Calculated properties

Crystal; Symmetry; Case; Method; Remark; Result; experiment
LiNb3O8; P1; neutral O vacancy (site 4 of 8), 36-atom cell; GAM; -; "total spin moment per cell 2 μB; maximum local spin moment 0.512 μB"; -
Ca2Pd2Si; #43; Pd(Ca)^0, calculated in a cell of 30 atoms; MS1; -; N(E) within ~0.4 eV of EF 0.334 states/eV per atom; -
VCu2(10-10) slab; #191; 17.9 Å thin film; GGA-PBEsol; -; N(E) within ~0.2 eV of EF 0.736 states/eV per atom; -
V4InC2As; #187; -; PET-OMat-S (machine-learned potential); -; ΔEf -0.48 eV/atom; -
Ruddlesden-Popper K3Zn2F7; -; -; vdW-DF-cx; -; "calculated widest DOS gap near the Fermi level EF 4.181 eV; calculated electronic gap between occupied and empty levels 4.181 eV"; -
ScZrRuCo; P4mm; (110) surface, 6.7 Å film; GGA-PBEsol; -; "average nearest-neighbor distance ⟨dNN⟩ 2.650 angstrom; film thickness t from the outermost nuclear positions 4.541 angstrom; minimum atomic pair distance r_min 2.516 angstrom"; -
neptunium monoxide; #225; -; LDA+U; -; maximum local spin moment 3.080 μB; -
Ba2Mg3AlGe4; #115; As(Ge) (site 1 of 3), 25% As substitution; PBEsol+D3(BJ); -; N(E) within ~0.4 eV of EF 0.231 states/eV per atom; -
Mg3Cd3S4Te2; #156; As(Te) (next to 3 Cd and 1 Mg), substituted fraction x = 1/8; SevenNet-0 (machine-learned potential); -; substitutional energy 1.05 eV; -
MnCo2Ga3; P4/mmm; (110) surface, 5.9 Å film; r2SCAN meta-GGA; doubtful; work function Φ 4.68 eV; -
cadmium iodide; #166; -; r²SCAN+D3(BJ)-ATM; -; V/N 36.5 A^3/atom; volume 35.47 Å³/atom (diffraction)
Ti5Si4; #92; Al(Si) (site 2 of 2), substituted fraction x = 1/16; HSE06 hybrid DFT; -; substitutional energy 1.35 eV; -
RhPtSi; #216; Fe(Pt), substituted fraction x = 1/8; PET-OMat-S (machine-learned potential); -; substitutional energy 1.54 eV; -
TiWMoAl; #216; -; DFT-LDA; doubtful: it includes the strain energy of another functional's geometry; ΔEf -0.12 eV/atom; -
Ti2Mo2S7Te; #156; Mo(Ti)^0 (6-fold site), relative to the pure elements, supercell of 36 atoms; r²SCAN+D3(BJ); -; formation energy 1.69 eV; -
CaWF6; #225; -; GGA-PBEsol; -; calculated electronic band gap 0.00 eV; -